How well do first-principles methods describe Nd3InN (Pm-3m)?

Lattice constant a
- calculated, GGA-PBEsol: 4.883 Å
- measured: 4.98 Å (X-ray powder diffraction)
- measured: 4.949 Å (cubic)

Volume
- calculated, r²SCAN+rVV10: 25.68 Å³/atom
- calculated, r²SCAN: 26.02 Å³/atom
- calculated, LDA+U: 23.5 Å³/atom
- calculated, GGA-PBEsol: 23.28 Å³/atom
- calculated, MACE-MPA-0 (machine-learned potential): 25.15 Å³/atom
- measured: 24.70 Å³/atom (diffraction)